Simulation summary

According to PET-MAD-S 1.6 (machine-learned potential), a neutral gallium vacancy (V_Ga) in GaAlPSb (space group R3m, No. 160) (28-atom supercell, -2.25% in-plane biaxial strain, (0001)-oriented in the ordered crystal's frame, pure-element reservoirs) has an E_form of 2.7 eV. At the PBEsol level, NaTaO3 (space group R3c, No. 161) shows an atomic volume of 12 Å3/atom. In the lab, NaTaO3 (Pnma) shows a volume of 12.54 Å³/atom (diffraction). According to SevenNet-l3i5 (machine-learned potential), ZrSn2GeO8 (space group Pm) has a ΔHf of -2.0 eV per atom. At the PBEsol level, the (010) surface of CuInSeS (space group Cc) (8.0 Å film) shows an E_vac − E_CBM of 4.4 eV. According to PBEsol, Mg2Cd3In3 (space group P1, No. 1) has an electronic DOS in a window of about ±0.4 eV centered on the Fermi energy of 0.369 states/eV per atom. According to r2SCAN, a (001)-oriented HfZr2N3 surface (space group I4/mmm, No. 139) (13.8 Å thick film) (remark: doubtful: it includes the strain energy of another functional's geometry) has a surface energy of 1.7 J/m2. At the PBE level, Zr2HO3 (space group Pn-3m, No. 224) (remark: doubtful: the cell and its end members may not have kept one structure) shows a ZrH2–ZrO2 mixing energy (Fm-3m endmembers as reference) of 186.9 meV atom⁻¹. According to PBE, the (10-10) surface of CoCu (space group P-3m1) (6.5 Å film) has a work function Φ of 4.1 eV. At the HSE06 level, a sheet of Cd2AsI (space group P3m1, No. 156) (1-layer-thick film) shows a computed band gap Eg of 1.1 eV. According to PBEsol, a neutral carbon vacancy (V_C) (next to 6 Ta) in HfTa4C5 (space group C2/m, No. 12) (periodic cell with 30 atoms) has an electronic DOS in a window of about ±0.4 eV centered on the Fermi energy of 0.295 states/eV per atom. At the PBEsol level, a neutral native nickel interstitial (Ni_i) in CoNi3Si8 (space group Pm-3m, No. 221) (periodic cell with 24 atoms) shows an electronic DOS in a window of about ±0.4 eV centered on the Fermi energy of 0.231 states/eV per atom. At the PBEsol level, Ge2Si2C (space group Cm, No. 8) shows an electronic DOS in a window of about ±0.4 eV centered on the Fermi energy of 0.160 states/eV per atom.